Calculated properties

Q: What does r2SCAN+rVV10 give for Ga2SrTe4 (I-4)?
A: The ΔHf is -0.82 eV atom⁻¹.

Q: What does r²SCAN give for UNaTeO6 (Cm) (NSP calculation)?
A: The density ρ is 4.93 g cm⁻³ and the atomisation energy per atom is 5.04 eV atom⁻¹.

Task: estimate the r2SCAN with independent particles and HSE06's gap result for Ba3Ga3NbSi2O14 (P321).
Answer: high-frequency dielectric constant ε∞ in the independent-particle approximation 3.26, constringence 42.3, polarization anisotropy of the absorption onset 0.17 eV and absorption coefficient at 589 nm 0.00 per μm

Task: estimate the r²SCAN result for CuN3 (Cmcm).
Answer: atomic volume 12.2 Å3/atom

Q: What does r²SCAN give for HgTc2Zr3 (P4/mmm)?
A: The density ρ is 9.73 g cm⁻³, the decomposition energy ΔEd (compound minus competing phases) is -14 meV atom⁻¹, the atomisation energy per atom is 5.41 eV atom⁻¹ and the DOS(EF) is 0.65 per eV per atom.

Q: What does r2SCAN+U give for Cr2Li9F15 (C2/m) (remark: the magnetic order is undecided)?
A: The maximum on-site magnetic moment is 2.40 μ_B, the μ_0M_s is 0.29 T and the ferromagnetic stabilization energy relative to the lowest competing magnetic order is 0.0 meV per magnetic atom.

Task: estimate the r²SCAN result for InTi2C MAX phase.
Answer: ρ(300 K) for 8 nm × 8 nm wire from r2SCAN 18.4 μΩ cm

Task: estimate the r²SCAN result for CdGa2I2Br6 (P-3).
Answer: calculated smallest direct band-gap energy Eg,dir 2.48 eV

Measurements on Ag3O (P-31m) find a volume of 15.16 Å³/atom (diffraction).
Q: What does r²SCAN give for Ag3O (R-3c)?
A: The atomic volume is 15.8 Å3/atom.

Task: estimate the r²SCAN result for CuBaSi (P2_13).
Answer: smallest eigenvalue of the plasma frequency tensor 2.07 eV, total solar absorptance of a smooth, flat surface 52 %, plasmonic figure of merit −ε′/ε″ at 555 nm 0.00, optical reflectance for 555 nm light 51 %, visible light transmission (VLT) at 10 nm film thickness 24 % and reflectance difference between polarizations at 555 nm 0 points

Q: What does GGA-PBEsol give for Ga4MgYb (P-6m2)?
A: The electron–phonon coupling constant times mean square phonon energy is 54 meV² and the Allen–Dynes logarithmic average frequency is 13.0 meV.

Q: What does HSE give for CsClF2 (R-3m)?
A: The ΔHf is -1.70 eV atom⁻¹.

Q: What does HSE give for LiBeSb (F-43m)?
A: The magnetization M is 0.00 μ_B/atom.

Task: estimate the r²SCAN result for CoBaKH6 (F-43m).
Answer: density ρ 3.36 g cm⁻³, decomposition energy ΔEd (compound minus competing phases) -49 meV atom⁻¹ and atomisation energy per atom 2.88 eV atom⁻¹

Q: What does phonons alone in PBEsol, at 300 K give for CaNiPH (P4/nmm)?
A: The electron mean free path at 300 K is 4.8 nm.

Q: What does r2SCAN+rVV10 give for hexagonal Y2O2S?
A: The ΔHf is -3.57 eV atom⁻¹.

Task: estimate the r2SCAN+rVV10 result for SrTe2 (P4/nmm).
Answer: magnetization M 0.00 μ_B/atom

Task: estimate the GGA-PBE result for Ga4ZnCa (P-6m2).
Answer: density ρ 5.22 g cm⁻³, decomposition energy ΔEd (compound minus competing phases) 117 meV atom⁻¹, atomisation energy per atom 2.44 eV atom⁻¹ and DOS(EF) 0.40 per eV per atom

Task: estimate the r2SCAN+rVV10 result for La2CuTe4 (P21/m).
Answer: ΔHf -1.37 eV atom⁻¹

Q: What does r²SCAN give for ZnGa4P4S (Imm2)?
A: The ε∞ is 8.53, the lowest zone-center optical phonon frequency is 81 cm⁻¹ and the max. Gamma-point phonon frequency (incl. LO/TO splitting) is 401 cm⁻¹.

Q: What does G0W0@r2SCAN give for Hg8Sb3O4F15 (P-1) (gap: G0W0, wavelength: 589, thickness: 500)?
A: The calculated G0W0 band gap used for the scissor correction of the spectrum is 4.09 eV.

Q: What does r2SCAN+rVV10 give for PbSbO2I (Cmcm)?
A: The ΔHf is -1.26 eV atom⁻¹.

Task: estimate the r2SCAN+rVV10 result for BiAsSe3 (R3m).
Answer: ΔHf -0.23 eV atom⁻¹

Task: estimate the HSE result for AlBeB (F-43m).
Answer: calculated smallest direct band-gap energy Eg,dir 2.94 eV

Task: estimate the r²SCAN result for orthorhombic perovskite PbBaO3.
Answer: calculated band-gap energy 0.29 eV

Q: What does r²SCAN give for rhombohedral NaAsF6 (R-3)?
A: The calculated smallest direct band-gap energy Eg,dir is 6.74 eV.

Experiment gives La3B2N4 (Immm) a density of 6.43 g/cm³ (orthorhombic, single crystal, calculated from X-ray cell, X-ray diffraction).
Q: What does r²SCAN give for La3B2N4 (Immm)?
A: The density ρ is 6.40 g cm⁻³, the decomposition energy ΔEd (compound minus competing phases) is -17 meV atom⁻¹, the atomisation energy per atom is 6.33 eV atom⁻¹ and the DOS(EF) is 0.12 per eV per atom.

Q: What does r²SCAN give for MoHfP (P-62m)?
A: The width of the photon-energy interval showing hyperbolic behaviour is 0.00 eV, the chroma √(a*² + b*²) is 2, the L* colour parameter is 77, the a* (CIE 1976 L*a*b*) is -2, the CIELAB b* is 0.00 and the smallest eigenvalue of the plasma frequency tensor is 2.13 eV.

Q: What does HSE give for ordered K0.2Na0.8Cl (P6_3/mmc)?
A: The calculated band-gap energy is 6.48 eV.

Task: estimate the r2SCAN+rVV10, for one domain at 0 K result for AlLiI4 (Pmn2_1).
Answer: abs(d33) 1.3 pC/N

Task: estimate the r²SCAN result for ThTe (Pm-3m).
Answer: ΔHf -1.24 eV atom⁻¹

Q: What does r²SCAN give for BaP2TeO8 (C2/m)?
A: The magnetization M is 0.00 μ_B/atom.